MoSiC2 (P63mc), Ga substituting for Si, 1 in 8 by PBE => unit-cell parameter a 3.138 angstrom, lattice constant c 11.14 angstrom, mean dopant–neighbour distance over the 4 closest atoms 2.037 angstrom, change in cell volume per atom 1.185 %
α-yttrium trialuminide by PBEsol => unit-cell parameter a 6.229 angstrom, lattice constant c 4.568 angstrom, calculated density 3.674 g/cc, average nearest-neighbour interatomic distance 2.830 angstrom, shortest interatomic distance d_min 2.761 angstrom [experiment: a = 6.276, c = 4.582 Å; YAl3 (hexagonal, high-temperature): density 3.6 g/cm³]
rhombohedral zirconium(I) chloride (No. 166) by PBE+D3(BJ) => unit-cell parameter a 3.402 angstrom, lattice constant c 26.54 angstrom, calculated density 4.743 g/cc, average nearest-neighbour interatomic distance 2.624 angstrom, mean interlayer distance 8.846 angstrom [experiment: a = 3.421, c = 26.693 Å (Guinier X-ray powder diffraction)]
monoclinic ordered Mg0.2Zn0.8O (No. 12) by PBEsol => unit-cell parameter a 9.974 angstrom, unit-cell parameter b 3.013 angstrom, lattice constant c 7.367 angstrom
monoclinic Nb3Co8 intermetallic (No. 12) by PBE => unit-cell parameter a 8.290 angstrom, unit-cell parameter b 3.637 angstrom, lattice constant c 9.418 angstrom, calculated density 9.089 g/cc, average nearest-neighbour interatomic distance 2.536 angstrom, β (conventional cell) 105.1 °
TaNb3N4 (Pmm2) by LDA => unit-cell parameter a 2.918 angstrom, unit-cell parameter b 5.692 angstrom, lattice constant c 5.056 angstrom
hexagonal AuInSn2 intermetallic (No. 187) by r2SCAN => unit-cell parameter a 4.413 angstrom, lattice constant c 12.33 angstrom
orthorhombic iridium platinum oxide (IrPtO4) (No. 65), Cl on the O site (Cl_O) (next to 1 Ir and 2 Pt), 1 out of 16 by PBEsol => unit-cell parameter a 6.336 angstrom, unit-cell parameter b 6.598 angstrom, lattice constant c 3.226 angstrom, mean dopant–neighbour distance over the 3 closest atoms 2.161 angstrom, change in cell volume per atom 4.387 %
monoclinic ordered Sb2S0.5Se0.5Te2 (No. 6) by PBE+D3(BJ) => unit-cell parameter a 7.218 angstrom, unit-cell parameter b 4.167 angstrom, lattice constant c 9.971 angstrom, calculated density 6.320 g/cc, average nearest-neighbour interatomic distance 2.898 angstrom, β (conventional cell) 103.8 °
orthorhombic calcium zinc oxide (CaZn3O4) (No. 38), N on the O site (N_O) (next to 2 Ca and 2 Zn), 25% N-doped by r2SCAN => unit-cell parameter a 3.329 angstrom, unit-cell parameter b 7.938 angstrom, lattice constant c 8.534 angstrom, mean dopant–neighbour distance over the 4 closest atoms 2.082 angstrom, change in cell volume per atom 2.843 %
WC-type niobium mononitride by LDA => unit-cell parameter a 2.921 angstrom, lattice constant c 2.841 angstrom, calculated density 8.459 g/cc, average nearest-neighbour interatomic distance 2.205 angstrom, shortest interatomic distance d_min 2.205 angstrom [experiment: a = 2.95 Å (WC type, Nb-rich limit of homogeneity range); NbN (phase not stated): density 8.4 g/cm³ (298 K)]
monoclinic tin platinum sulfide (SnPtS4) (No. 12), Cl on the S site (Cl_S) (next to 2 Pt and 1 Sn), 1 out of 24 by r2SCAN+D3(BJ) => unit-cell parameter a 12.85 angstrom, unit-cell parameter b 3.609 angstrom, lattice constant c 6.233 angstrom, mean dopant–neighbour distance over the 3 closest atoms 2.641 angstrom, change in cell volume per atom 0.026 %
monoclinic SSeSn (No. 10) by PBE+D3(BJ) => unit-cell parameter a 5.929 angstrom, unit-cell parameter b 3.757 angstrom, lattice constant c 6.491 angstrom, calculated density 5.277 g/cc, average nearest-neighbour interatomic distance 2.638 angstrom, β (conventional cell) 90.62 °
Bi2OS2 (P4/nmm) by PBE+D3(BJ) => unit-cell parameter a 3.948 angstrom, lattice constant c 13.84 angstrom, calculated density 7.670 g/cc, average nearest-neighbour interatomic distance 2.508 angstrom, mean interlayer distance 13.84 angstrom [experiment: a = 3.961, c = 13.802 Å (tetragonal layered, CeOBiS2 type, 300 K, synchrotron powder XRD)]
orthorhombic ordered Ga0.75Al0.25As (No. 25), Zn on the Al site (Zn_Al), 1 out of 4 by PBEsol => unit-cell parameter a 4.022 angstrom, unit-cell parameter b 8.033 angstrom, lattice constant c 5.677 angstrom, mean dopant–neighbour distance over the 4 closest atoms 2.426 angstrom, change in cell volume per atom -0.370 %
half-Heusler CoSbZr, S on the Sb site (S_Sb), 1 out of 8 by r2SCAN => unit-cell parameter a 6.026 angstrom, mean dopant–neighbour distance over the 4 closest atoms 2.562 angstrom, change in cell volume per atom -1.917 %